Computed values

With r²SCAN+rVV10, we obtain for CuMgNiCoSe4 (P-6m2, #187) a computed band gap of 0.00 eV. Calculations on CuNbCO5 (P-1) with r²SCAN+rVV10 (remark: the magnetic order is undecided) yield a magnetic moment of 0.00 μB/atom. Calculations on Cu2ZnSiO4 (I-42m, #121) with HSE06 yield a computed band gap of 1.32 eV. Calculations on La2VAl3 (R-3m, #166) with r²SCAN yield a largest atomic moment of 2.64 μB, a magnetisation of 0.00 T, a size of the spin polarisation at Fermi level of 0.00 % and a lead of parallel spins over the best other order of -247.2 meV per magnetic atom. Calculations on ZrMnSi (Pnma, #62) with r²SCAN yield a shear modulus of 99 GPa and a Young's modulus of 236 GPa. With PBEsol, we obtain for NiPd6InTe (I4/mmm) (remark: the magnetic order is undecided) a magnetic moment of 0.00 μB/atom. Calculations on CoScO3 perovskite with the RPA on formation and cohesion (on r²SCAN's orbitals) (remark: from ferromagnetic hcp Co) yield a formation energy by the RPA of -2.51 eV per atom. Calculations on SbSe2 (C2/m, #12) (no spin) with r²SCAN+rVV10 yield a volume of 29.4 Å³/atom. With r²SCAN+rVV10, we obtain for B-divanadium pentoxide (C2/c, #15) a computed least direct gap of 1.78 eV. Experiment gives V2O5 (Pmmn) a smallest direct gap of 2.3 eV (powder, diffuse reflectance). With PBEsol+DMFT at 600 K with a fixed double counting, paramagnetic, we obtain for Sc2Mn3Fe (Cmcm) (double counting: fixed, bands: pbesol, kelvin: 600) a paramagnet's gap by DMFT of 0.0 eV, a paramagnet's largest lasting local moment along one axis by DMFT of 2.12 μB and a largest instantaneous local moment along one axis by DMFT of 2.85 μB. With r²SCAN, we obtain for Nb5O6 (P4/mmm, #123) a density of 6.44 g/cm³, an energy above competing phases of 132 meV/atom, a cohesive energy of 6.73 eV/atom and a states at Fermi level of 0.28 per eV per atom. Calculations on a (210) slab of orthorhombic silver indium disulfide with r²SCAN yield a surface energy of 0.46 J/m2. With HSEsol, we obtain for Ca2AlAsO6 (P21/c, #14) a computed least direct gap of 5.06 eV, a density of 4.71 g/cm³ and an energy above competing phases of 57 meV/atom. With HSE06, we obtain for Mo3O5 (P-1, #2) a computed least direct gap of 1.16 eV and a density of 6.20 g/cm³. Calculations on LiSrCuGeSe4 (I-4, #82) with r²SCAN+rVV10 yield a shear modulus of 21 GPa and a Young's modulus of 54 GPa. With r²SCAN, we obtain for Ga2SiN3 (Pmc21, #26) a density of 5.04 g/cm³, an energy above competing phases of 84 meV/atom and a cohesive energy of 4.90 eV/atom. With r²SCAN, we obtain for a (10-17) slab of ScZrTa3WC4 (R3m, #160) a surface energy of 2.48 J/m2. With HSE06, we obtain for CsNi4As7 (R-3, #148) a computed band gap of 1.68 eV. Calculations on Mo2SiO6 (Pnma, #62) with r²SCAN yield a density of 5.20 g/cm³ and a cohesive energy of 5.97 eV/atom. With r²SCAN, we obtain for W2NiCu (P1, #1) (remark: the magnetic order is undecided) a largest atomic moment of 0.55 μB, a magnetisation of 0.03 T, a size of the spin polarisation at Fermi level of 8 % and a lead of parallel spins over the best other order of 0.0 meV per magnetic atom. With r²SCAN, we obtain for NiZnP2 (Cmcm, #63) a density of 4.64 g/cm³, an energy above competing phases of 129 meV/atom, a cohesive energy of 3.49 eV/atom and a states at Fermi level of 0.49 per eV per atom. Calculations on BaIn2ZrSe6 (C2/m, #12) with r²SCAN yield a density of 4.92 g/cm³, an energy above competing phases of 92 meV/atom and a cohesive energy of 4.04 eV/atom. Calculations on potassium fluoride (KF) (F-43m, #216) with r²SCAN yield a magnetic moment of 0.00 μB/atom. With r²SCAN, we obtain for CaCd2Cl6 (Pnnm, #58) a density of 3.40 g/cm³, an energy above competing phases of 19 meV/atom and a cohesive energy of 3.15 eV/atom. Calculations on GaTi3O6 (Pm, #6) with r²SCAN+U yield a density of 4.47 g/cm³, an energy above competing phases of 41 meV/atom and a states at Fermi level of 0.12 per eV per atom. Calculations on a (210) slab of ScPtZn2 (Fm-3m, #225) with r²SCAN yield a surface energy of 1.53 J/m2. With r²SCAN, we obtain for YAg2ScO4 (P-3m1, #164) a magnetic moment of 0.00 μB/atom. With r²SCAN+U, we obtain for WO2 (Pbcn) a magnetic moment of 0.00 μB/atom. Calculations on SnNbO3 (C2/c, #15) with r²SCAN+rVV10 yield a volume of 14.5 Å³/atom. With r²SCAN+rVV10, we obtain for RbBi3S5 (Pnma, #62) a shear modulus of 15 GPa and a Young's modulus of 39 GPa. Calculations on InMoN2 (C2/m, #12) with r²SCAN yield a density of 7.50 g/cm³, an energy above competing phases of 107 meV/atom, a cohesive energy of 4.66 eV/atom and a states at Fermi level of 0.17 per eV per atom. Calculations on Pb2TiO3 (P4mm, #99) with r²SCAN+U+rVV10 yield a magnetic moment of 0.00 μB/atom.